cubic Cs2H6Si (No. 225)
functional: DFT (LDA)
static dielectric constant: 6.1

scheelite-type calcium molybdate (No. 88), (001) plane strained biaxially by -2%
functional: DFT-PBEsol
static dielectric constant: 11.8
experiment: unstrained CaMoO4 (I41/a): static permittivity = 9.5 (ceramic, microwave frequency, sintered with Y2O3-Li2O aid)

rhombohedral lanthanum gallate (No. 167), +3.6% axial strain along [1-100] at fixed cross-section
functional: DFT-PBEsol
static dielectric constant: 41.0
experiment: unstrained LaGaO3 (perovskite, Pnma): static permittivity = 25 (298 K)

monoclinic GeSi5 (No. 4)
functional: DFT-r2SCAN
static dielectric constant: 19.9

monoclinic AlGa2InN6Sc2 (No. 6)
functional: DFT-PBEsol
static dielectric constant: 50.7

monoclinic ordered Sc1.5Al1.5NO3 (No. 12)
functional: DFT-PBEsol
static dielectric constant: 14.6

rhombohedral BaBiO6SrTa (No. 146)
functional: DFT-r2SCAN
remark: doubtful: two programs disagree under PBEsol
static dielectric constant: 69.2

rhombohedral Ag3S3SeV (No. 160)
functional: DFT-PBEsol
remark: doubtful
static dielectric constant: 6.9

monoclinic MgLa2TiO6 (magnesium lanthanum titanium oxide) (No. 12)
functional: DFT-PBEsol
static dielectric constant: 37.1
experiment: MgLa2TiO6 (P21/c): static permittivity = 27 (polycrystal, microwave parallel-plate resonator)

thortveitite-type indium disilicate, -0.8% axial strain in the [010] direction
functional: DFT-PBEsol
static dielectric constant: 9.5

rhombohedral Ba3La4O9 (barium lanthanum oxide) (No. 146)
functional: DFT-PBEsol
static dielectric constant: 30.3

rhombohedral ordered Mg0.2Zn0.8S0.8Se0.2 (No. 160), (0001) plane strained biaxially by +1%
functional: DFT-PBEsol
static dielectric constant: 9.0